Simulation summary

RbZnSb [P63/mmc]
functional: DFT-HSE06
calculated smallest direct gap: 1.209 eV
hole mass (harmonic mean over directions): 0.142 m_e

KNaCdO2 (potassium sodium cadmium oxide) [C2/m, monoclinic], cell parameters taken from RbNaCdO2
functional: DFT-PBEsol
calculated smallest direct gap: 1.039 eV

Li2CaSiS4 [I-42m, tetragonal]
functional: DFT-HSE06
calculated smallest direct gap: 3.732 eV

S [Cmcm], at 8 GPa
functional: TPSSh
calculated smallest direct gap: 1.369 eV

Ga2Al2B3P7 [I-4m2, tetragonal]
functional: r2SCAN0+SOC
calculated smallest direct gap: 2.283 eV

Ag2Al2TeS3 [C2]
functional: HSE12s
calculated smallest direct gap: 2.733 eV

SbNbO4 [I4_1/a, tetragonal]
functional: DFT-HSE06
calculated smallest direct gap: 3.140 eV
observed: SbNbO4 (Pna21): band gap = 3.12 eV (powder)

MgPb2SnSe4 (magnesium lead tin selenide) [C2/m, monoclinic], under 3 GPa pressure
functional: DFT-PBEsol
remark: doubtful: the gap is so narrow that the bands may be crossed or inverted
calculated smallest direct gap: 0.274 eV

Mg2Cd4TeSSe4 [C2/m, monoclinic]
functional: DFT-HSE06
calculated smallest direct gap: 0.421 eV

InBN2 [P-4m2], at 4.5 GPa
functional: DFT (LDA)
calculated smallest direct gap: 0.875 eV

GaAlN2 (gallium aluminum nitride) [R3m, rhombohedral], under 4 GPa pressure
functional: evGW0@r2SCAN
calculated smallest direct gap: 4.676 eV

BaAgP [P-6m2], -3% uniaxial strain along [0001]
functional: M06
calculated smallest direct gap: 2.112 eV

RbK4CuSb2 (rubidium potassium copper antimonide) [R-3m, rhombohedral]
functional: r2SCAN+D3(BJ)
calculated smallest direct gap: 1.433 eV

Sr3Sc2O5S [P4/mmm, tetragonal]
functional: M08-HX
calculated smallest direct gap: 6.912 eV

Ba2STe [R3m, rhombohedral]
functional: DFT (LDA)
calculated smallest direct gap: 1.669 eV

trigonal elemental selenium [P3_121, trigonal], -0.75% axial strain in the [1-100] direction
functional: HSE06+D3
calculated smallest direct gap: 2.378 eV
observed: unstrained Se (P3221): smallest direct gap = 1.95 eV (at an unstated temperature)

Al2TeSSe [Cc]
functional: DFT-PBEsol
calculated smallest direct gap: 2.263 eV

SnSi4 (tin silicide) [I-4m2, tetragonal], cell parameters taken from GeSi4
functional: DFT-HSE06
calculated smallest direct gap: 0.494 eV

CsMgSbBr6 [P312, trigonal]
functional: DSH
calculated smallest direct gap: 5.185 eV

CaMgPH [P4/nmm, tetragonal]
functional: TPSSh
calculated smallest direct gap: 2.099 eV

BiN2F5 [Immm, orthorhombic], under +2.4% shear between [010] and [100]
functional: GW (G₀W₀@HSE06)
calculated smallest direct gap: 7.153 eV

BaMgAg2V2O8 [P-3, trigonal]
functional: DFT-HSE06
calculated smallest direct gap: 4.701 eV

alpha-quartz silicon(IV) oxide [P3_221, trigonal]
functional: DFT (LDA)
calculated smallest direct gap: 6.050 eV
observed: SiO2 (P42/mnm): optical gap = 8.75 eV (single crystal, 290 K, optical absorption threshold)

RbAgS (rubidium silver sulfide) [P6_3/mmc, hexagonal]
functional: r2SCAN+D3(BJ)
calculated smallest direct gap: 0.702 eV

Lu2Zr2Se7 (lutetium zirconium selenide) [Fd-3m, cubic]
functional: SCAN
calculated smallest direct gap: 0.368 eV

Sr3CaN2Br2 [R-3m, rhombohedral]
functional: DFT-HSE06
calculated smallest direct gap: 2.183 eV

Hg2Zn4S5Se [R3m, rhombohedral], +2% isotropic strain within the (0001) plane
functional: DFT-PBEsol
calculated smallest direct gap: 0.532 eV

magnesium dititanate [Pmmn, orthorhombic]
functional: AM05+U
calculated smallest direct gap: 3.893 eV
observed: MgTi2O5 (Cmcm): band gap = 3.6 eV (298 K)

Cs2ZrCl4Br2 [C2/m, monoclinic]
functional: DD-RSH-CAM+SOC
calculated smallest direct gap: 6.156 eV

zinc-blende InP [F-43m], +1% biaxial strain in the (110) plane
functional: DFT-HSE06
calculated smallest direct gap: 1.214 eV
energy relative to the unstrained cell: 2.194 meV/atom
mean in-plane stress, positive in tension: 1.357 GPa
observed: unstrained InP (sphalerite, F-43m): band gap = 1.35 eV (at Γ)

NiAs-type magnesium telluride
functional: DFT-r2SCAN
calculated smallest direct gap: 2.735 eV
observed: MgTe (zincblende, F-43m): band gap = 3.4 eV (direct, low temperature)

CsLi2P (cesium lithium phosphide) [R-3m, rhombohedral]
functional: DD-r2SCANH
calculated smallest direct gap: 1.726 eV